Calculated properties

Sn4Cu2Ni (space group R-3m), (0001) biaxial strain, ε = -1.5% / r2SCAN meta-GGA / theoretical electronic band gap 0.0 eV
CuPt5 (space group P-62m) / r²SCAN+SOC / theoretical electronic band gap 0.0 eV
TiTa4Re5 (space group P4/mmm), on the lattice of TiTa4Mn5 / r2SCAN meta-GGA / theoretical electronic band gap 0.0 eV
C16H6N4O4 (space group P2_1), 3 GPa / HSE06+D3(BJ) (remark: doubtful: the cell isn't fully relaxed) / theoretical electronic band gap 1.9 eV
Ga2In5As2Sb5 (space group R3m), 3 GPa / MS1 / theoretical electronic band gap 0.0 eV
Sn6In6P2N (space group C2/m) / r2SCAN meta-GGA / theoretical electronic band gap 0.0 eV
alpha-TeVO4 (space group P21/c) / r2SCAN meta-GGA / theoretical electronic band gap 0.8 eV
Rb2SBr4 (space group I4/mmm), [100]–[001] shear strain: +1.5% / evGW@r²SCAN / theoretical electronic band gap 5.1 eV
Zr12Cu3Ni (space group I4/mmm) / DFT (PBEsol) / theoretical electronic band gap 0.0 eV
AgSeO3 (space group P2_1/m), in the unit cell of AgTeO3 / HSE06 hybrid DFT / theoretical electronic band gap 1.6 eV
Zn3Be3S4Te2 (space group P3m1), (0001) biaxial strain, ε = +0.75% / r²SCANh / theoretical electronic band gap 2.4 eV
V3Hf2N5 (space group P-6m2) / mTASK / theoretical electronic band gap 0.0 eV
HgGeTe (space group C2/m), 0.5 GPa / HSE06 hybrid DFT / theoretical electronic band gap 0.0 eV
Y2CN2O2 (space group P6_3/mmc) / HSE06 hybrid DFT / theoretical electronic band gap 5.2 eV
TiLi2MgS4 (space group I-42m) / r²SCAN-L / theoretical electronic band gap 2.2 eV
GaSc4N5 (space group R-3m) / r2SCAN meta-GGA / theoretical electronic band gap 0.7 eV
In4TeS3 (space group P2_1) / HSE06 hybrid DFT / theoretical electronic band gap 1.9 eV
AlInTe2 (space group I4/mcm) / HSE06 hybrid DFT / theoretical electronic band gap 0.3 eV
GaW3C2 (space group P6_3/mmc), 8 GPa / HSE06 hybrid DFT / theoretical electronic band gap 0.0 eV
hcp Ru (space group P6_3/mmc), under uniaxial strain of +1.5% in the [11-20] direction, other dimensions fixed / r2SCAN meta-GGA / theoretical electronic band gap 0.0 eV [experiment: unstrained Ru (P63/mmc): band gap = 0 eV (a metal, no gap)]
CuAu-type GaInP2 / mBJ / theoretical electronic band gap 2.0 eV [experiment: GaInP2 (alloy, F-43m): band gap = 1.9 eV (295 K)]
CdCl2 (space group R-3m) / HSE06 hybrid DFT / theoretical electronic band gap 4.8 eV [experiment: band gap = 6.4 eV (single crystal, near-normal-incidence reflectance)]
Au8InSn2 (space group C2/m), -2.25% biaxial strain in the (001) plane / HISS / theoretical electronic band gap 0.0 eV
NiCaF6 (space group R-3), (11-20) plane strained biaxially by +3.6%, remaining dimensions unchanged / DFT (PBEsol) / theoretical electronic band gap 1.5 eV